## CaZn2As2 (space group P-3m1)
r2SCAN+rVV10 results
formation energy per atom: -0.8 eV atom⁻¹

## Zr₃AuO (space group Cmcm)
r2SCAN results
formation energy per atom: -1.5 eV atom⁻¹

## Pt₅Cu₃Zn₂ (space group R-3m)
r2SCAN results
formation energy per atom: -0.4 eV atom⁻¹

## Ra3Sc2O6 (space group Pc)
r2SCAN results
formation energy per atom: -3.2 eV atom⁻¹

## 3R-CaSi₂ (space group R-3m)
r2SCAN results
formation energy per atom: -0.4 eV atom⁻¹
lab value: CaSi2 (6-layer polytype, R-3m): formation enthalpy -113.4 kJ/mol, or -0.3918 eV/atom (powder, 298 K, Knudsen effusion mass spectrometry and microbalance)

## Nb₂CS₂ (space group R-3m)
r2SCAN+rVV10 results
formation energy per atom: -1.0 eV atom⁻¹

## KBiF4 (space group I41/amd)
r2SCAN results
formation energy per atom: -2.8 eV atom⁻¹

## NbMoAs₂S₄ (space group P2/m)
r2SCAN results
formation energy per atom: -0.8 eV atom⁻¹

## Cs2Zn5O6 (space group F222)
r2SCAN+rVV10 results
formation energy per atom: -1.5 eV atom⁻¹

## Tl2U2O7 (space group Imma)
r2SCAN results
formation energy per atom: -2.7 eV atom⁻¹

## ordered Hf₀.₅Zr₀.₅TeO₄ (space group Pnc2)
r2SCAN+D4 results
formation energy per atom: -2.4 eV atom⁻¹

## ScInF₆ (space group P2/c)
r2SCAN results
formation energy per atom: -3.5 eV atom⁻¹